r²SCAN predicts that MnPd [P4/mmm, No. 123] (at 12 GPa) (remark: not the ground state; doubtful: it relaxed to a cell whose proportions differ from the given one's by over 8%) has a V/N of 14.0 Å^3/atom. Measurements on MnPd (P4/mmm) at ambient pressure find a volume of 14.84 Å³/atom (diffraction). PBEsol gives CoPtAs [P4/nmm, No. 129] a mean density of states in a window of roughly ±0.2 eV centred on EF of 0.273 states/eV per atom. HLE17 predicts that LaTaN₂O [Fmmm, No. 69] (initial structure: Fmmm) has a strong-absorption edge at α = 10 × 10⁴ cm⁻¹ of 1.478 eV, a spectral reflectance at 589 nm of 37.92 %, a real refractive index (589 nm) of 3.630, an optical constant k at λ = 589 nm of 1.398, a real refractive index (193 nm) of 2.289 and an optical constant k at λ = 193 nm of 0.928. PBEsol+DMFT gives Ta₂Ni₂AlIn [P4̄m2, No. 115] (at the lattice parameters of Ta₂Pt₂AlIn) a calculated VBM–CBM gap of 0.00 eV. HSE06 predicts that CrMo₃C₂N₂ [P3m1, No. 156] has a bulk modulus B0 of 391 GPa. HISS gives InTe-I (+0.8% axial strain in the [001] direction) a calculated VBM–CBM gap of 0.48 eV. Experimentally, unstrained InTe (tetragonal TlSe-type, I4/mcm) has a band gap of 0.4 eV (77 K, scanning tunnelling spectroscopy). r²SCAN+D3(BJ) gives Pt5SSe8Te [P3m1] (+1% biaxial strain in the (0001) plane) a mean density of states in a window of roughly ±0.4 eV centred on EF of 0.278 states/eV per atom, a strain energy per atom of 2.349 meV atom⁻¹ and a mean in-plane normal stress in the tension-positive convention of 1.659 GPa. PBEsol predicts that CSi₇ [P4̄m2, No. 115] (+1.5% axial strain in the [110] direction) has a V/N of 17.4 Å^3/atom. rev-vdW-DF2 gives SnAu2H8 [P-1] (+1.6% uniaxial strain along [100], other dimensions held) a strain energy per atom of 0.172 meV atom⁻¹ and a uniaxial stress (+ tensile, − compressive) of 0.655 GPa. TPSS predicts that Fe₄TiSi₃ [P4/mmm, No. 123] (biaxially strained by +1% in the (001) plane) has a mean density of states in a window of roughly ±0.2 eV centred on EF of 0.186 states/eV per atom. PBEsol gives Co₄ZnAl₃ [P4/mmm, No. 123] (at the lattice parameters of Co₄ZnGa₃) a mean density of states in a window of roughly ±0.2 eV centred on EF of 0.332 states/eV per atom, a G_VRH of 116.0 GPa, an E_Hill of 286.9 GPa, a stiffness matrix element C11 of 294.1 GPa, a stiffness matrix element C12 of 124.7 GPa and a stiffness matrix element C13 of 126.0 GPa. PBEsol predicts that BaRu₂SiP [I4mm, No. 107] has a V/N of 19.3 Å^3/atom. MS-B86bl gives Kr [P6₃/mmc, No. 194] (at 2 GPa) an electron band mass of 0.44 m_e. In the lab, Kr (solid, Fm-3m) at ambient pressure shows an electron mass of 0.5 m_e (from Wannier series of methyl iodide impurity, impurity absorption spectra). HSE06 predicts that CaMnAl₆ [P4/mmm, No. 123] has a net magnetization of 0.43 μB per atom. AM05 predicts that W₄Ru₅Ag [C2/m, No. 12] has a mean density of states in a window of roughly ±0.2 eV centred on EF of 0.633 states/eV per atom. HSE06 predicts that Rb₃CrH₆ [Fm3̄m, No. 225] has a calculated VBM–CBM gap of 4.58 eV. MACE-MPA-0 (machine-learned potential) predicts that Sc₃Sb₂Te [C2/m, No. 12] (C2/m configuration) has a bulk modulus B0 of 63 GPa. PET-OMat-S (machine-learned potential) predicts that RbKBa₂P₂ [P4̄m2, No. 115] has a G_VRH of 8.08 GPa, an E_Hill of 21.76 GPa, a stiffness matrix element C11 of 34.41 GPa, a stiffness matrix element C12 of 23.27 GPa, a stiffness matrix element C13 of 13.07 GPa and a stiffness matrix element C33 of 44.19 GPa. r²SCAN gives ZrCrSi4C6 [Pmm2] a mean density of states in a window of roughly ±0.4 eV centred on EF of 0.145 states/eV per atom, a spin polarization ratio near the Fermi energy of 58.86 % and a maximum local spin moment of 2.114 Bohr magnetons. r²SCAN gives GaAl₂B₂Sb₅ [R3m, No. 160] an a-axis length of 4.107 Å, a length of lattice vector c of 101.8 Å, a ρ of 5.051 g cm⁻³, an average distance from each atom to its closest neighbor of 2.454 Å, a shortest center-to-vertex distance in the B coordination polyhedron of 2.277 Å and a largest B–ligand distance in the first coordination shell of 2.469 Å. MACE-MPA-0 (machine-learned potential) predicts that Li2Ba7Pb2P12O40 [P-1] has a formation energy from the elements of -2.70 eV atom⁻¹. r²SCAN gives SrSnHf2O6 [P4/mmm] (remark: doubtful) an orientationally averaged effective hole mass (harmonic average) of 1.536 m_e. PBEsol predicts that Rh₄NiPtZn₆ [I4/mmm, No. 139] has a V/N of 13.1 Å^3/atom. rev-vdW-DF2 gives AsFBr₂ [Cm, No. 8] (at the lattice parameters of AsFCl₂) (remark: doubtful) an electron band mass of 0.72 m_e.